Simulation summary

Calculations on TaICl₃ [Immm] with r2SCAN+rVV10 yield an electron effective mass along [001] of 2.7 m0, an effective mass of electrons along the crystallographic b axis of 3.2 m0 and a conduction-band effective mass along a of 3.3 m0.
Calculations on C₅H₆ClNO₄S₂ [P2₁/c] with r2SCAN+rVV10 yield a volume of 12 Å³/atom. Measurements on it find a volume of 12.52 Å³/atom (173 K, diffraction).
With r2SCAN, we obtain for Sc₃Au₂Hg₃ [P6̄2m] an imaginary part of the interband dielectric function at 0.5 eV of 48, an imaginary part of the interband dielectric function at 0.75 eV of 35, an imaginary part of the interband dielectric function at 1 eV of 34, an imaginary part of the interband dielectric function at 1.25 eV of 25, an imaginary part of the interband dielectric function at 1.5 eV of 21 and an imaginary part of the interband dielectric function at 2 eV of 15.
With r2SCAN, we obtain for Zr₆C₃O₂ [C2/m] an unscreened Drude ħω_p of 3.46 eV, a smallest principal value of unscreened ħω_p of 2.83 eV, a lowest volume plasmon energy Ep of 16.57 eV, a negative of the ratio of the real to the imaginary part of the permittivity at 633 nm of 0.30, a solar absorptivity of the opaque material of 42 % and a visible light transmission (VLT) through a 10 nm film of 34 %.
With r2SCAN+rVV10, we obtain for C14H16N2S2 [P21/c] an average electron effective mass of 1.80 m0.
Calculations on CuTeSeCl [P2₁/c] with r2SCAN+rVV10 shifted to the HSE06 gap yield a b-axis refractive index at 589 nm of 3.19, a n at 589 nm along the indicatrix axis 14° from the crystallographic c axis of 3.26 and a n (λ = 589 nm, E at 14° to a) of 3.90.
Calculations on La₇Ga₃N₂ [Cmmm] with r2SCAN yield a maximum ρλ over the transport axes of 27.1 ×10⁻¹⁶ Ω m².
Calculations on TiFeB3 [Cmcm] with r2SCAN yield a total magnetic moment per atom of 0.0 μB/atom.
With HSE06, we obtain for Y₈GeSi₃Se₄ [R3̄m] a computed VBM–CBM gap of 0.0 eV.
Calculations on ThRh₂B₂C [I4/mmm] with r2SCAN yield a Th-site Vzz of 3.17 ×10²¹ V/m², an EFG asymmetry parameter η at the Th site of 0.00, an abs(CQ) for Th of 239 MHz, a position of the highest-frequency peak in the thorium NQR spectrum of 71.6 MHz, a Rh-site Vzz of 18.0 ×10²¹ V/m² and an EFG asymmetry parameter η at the Rh site of 0.00.
Calculations on C₁₄H₁₉IN₂ [P1̄] with r2SCAN+rVV10 yield an energy separation between the two highest valence bands of 0.00 eV.
With r2SCAN, we obtain for Rb₄CeO₄ [P1̄] a hull distance of 0.0 meV atom⁻¹, an atomisation energy per atom of 4.11 eV/atom and a ρ of 4.11 g/cm³.
With r2SCAN, we obtain for V₃WCr₂ [P4/mmm] a DOS at EF with SOC of 0.84 per eV per atom and an atomisation energy per atom including spin-orbit effects of 4.73 eV/atom.
Calculations on Na2H4Te2O7 [P-1] with r2SCAN yield an O 2p PDOS per atom integrated over occupied states of 5.0 and a barycentre of the filled part of the O 2p band referenced to the valence band edge Ev of -2.60 eV.
With r2SCAN, we obtain for NdPdGa [Pnma] a color coordinate L* of 77, a color coordinate a* of 5, a b* of 9 and a C* (CIELAB color) of 10.
With r2SCAN+rVV10, we obtain for SnGe₂Te₃ [Immm] a wavelength of the dip in reflectivity of 570 nm and a dip reflectivity R_dip of 75 %.
Calculations on ordered Mg₀.₅Cd₀.₅Te [P4̄m2] with r2SCAN+SOC yield a SO split-off energy of 0.82 eV, a spin-splitting energy ΔE (VB) of 0.00 meV, an energy separation of the spin-split conduction bands of 0.00 meV and a coefficient α of the linear-in-k spin splitting in the conduction band of 0.07 eV Å.
With r2SCAN, we obtain for RhAuSn₂ [P3̄m1] (remark: metallic, and in good metals electrons carry most of the heat) an electronic thermal conductivity LσT at 300 K (Wiedemann–Franz) of 60 W m⁻¹ K⁻¹, a K/μ of 3.07, a speed of sound (longitudinal) of 3.97 km s⁻¹, a shear-wave speed cs of 1.89 km s⁻¹, an average elastic wave velocity vm of 2.13 km s⁻¹, a Debye temperature (ΘD) of 231 K and a minimum lattice thermal conductivity κ_min of 0.57 W m⁻¹ K⁻¹.
With r2SCAN+rVV10, we obtain for Ca₂ScHfSb₄ [P2/m] a Sc 3d PDOS per atom integrated over occupied states of 1.8, a Sc 3d-band center vs. EF (occupied states) of -1.55 eV, a Hf 5d PDOS per atom integrated over occupied states of 2.8, a Sb 5s PDOS per atom integrated over occupied states of 1.7, a Sb 5s-band center vs. EF (occupied states) of -8.72 eV and a Sb 5p PDOS per atom integrated over occupied states of 4.2.
With r2SCAN+rVV10, we obtain for NaPuCl4 [P4/mmm] a NN Pu–Cl separation of 2.86 Å and a NN Na–Cl separation of 2.93 Å.
Calculations on BaMg₂Au₂Ga₂ [R3̄m] with r2SCAN yield an imaginary part of the interband dielectric function at 0.5 eV of 55, an imaginary part of the interband dielectric function at 0.75 eV of 34, an imaginary part of the interband dielectric function at 1 eV of 22, an imaginary part of the interband dielectric function at 1.25 eV of 18, an imaginary part of the interband dielectric function at 1.5 eV of 12 and an imaginary part of the interband dielectric function at 2 eV of 12.
Calculations on Bi₄AuTe₇ [P3̄m1] with r2SCAN+rVV10 yield a Bi 6s partial density of states at the Fermi level per eV per Bi atom of 0.10, a Bi 6p partial density of states at the Fermi level per eV per Bi atom of 0.13, an Au 5d partial density of states at the Fermi level per eV per Au atom of 0.74, a Te 5s partial density of states at the Fermi level per eV per Te atom of 0.014 and a Te 5p partial density of states at the Fermi level per eV per Te atom of 0.74.
Calculations on SrAgP [I41md] with HSE06 yield a computed VBM–CBM gap of 0.6 eV.
Calculations on NiFe₃Cr₂(PO₄)₆ [P1] with r2SCAN+U yield a hull distance of 75 meV atom⁻¹ and a ρ of 3.56 g/cm³.
With r2SCAN+U, we obtain for TiV2O6 [C2/m] an abs(CQ) for V of 7.74 MHz and a position of the highest-frequency peak in the vanadium NQR spectrum of 1.66 MHz.
With r2SCAN, we obtain for TiTaMnCo [P4mm] a Co-site Vzz of -1.36 ×10²¹ V/m², an EFG asymmetry parameter η at the Co site of 0.00, an abs(CQ) for Co of 13.8 MHz and a position of the highest-frequency peak in the cobalt NQR spectrum of 2.95 MHz.
Calculations on Sc₆Ru₅Ir [Immm] with r2SCAN yield a computed VBM–CBM gap of 0.0 eV.
Calculations on Cs₂PuI₂Br₄ [I4/mmm] with r2SCAN+rVV10 yield an ab-plane effective electron mass of 30 m0 and an electron effective mass along [001] of 20 m0.
Calculations on BiSn₄S₅ [I4] with r2SCAN+rVV10 yield a volume of 25 Å³/atom.
Calculations on MgPt₆Cu [Fm3̄m] with r2SCAN (remark: metallic, and in good metals electrons carry most of the heat) yield an electronic thermal conductivity LσT at 300 K (Wiedemann–Franz) of 66 W m⁻¹ K⁻¹, a K/μ of 2.88, a speed of sound (longitudinal) of 4.31 km s⁻¹, a shear-wave speed cs of 2.10 km s⁻¹, an average elastic wave velocity vm of 2.36 km s⁻¹, a Debye temperature (ΘD) of 286 K and a minimum lattice thermal conductivity κ_min of 0.79 W m⁻¹ K⁻¹.
With r2SCAN+rVV10, we obtain for C₁₆H₁₅BrN₂S₂ [P1̄] a hull distance of 220 meV atom⁻¹, an atomisation energy per atom of 4.88 eV/atom and a ρ of 1.71 g/cm³.
With r2SCAN, we obtain for Nb₃WMo₈ [Immm] a volume-normalised absorption cross-section of a small spherical particle in water over 400–700 nm of 9.8 μm²/μm³ and a volume-normalised absorption cross-section of a small spherical particle in water over 700–1350 nm of 3.9 μm²/μm³.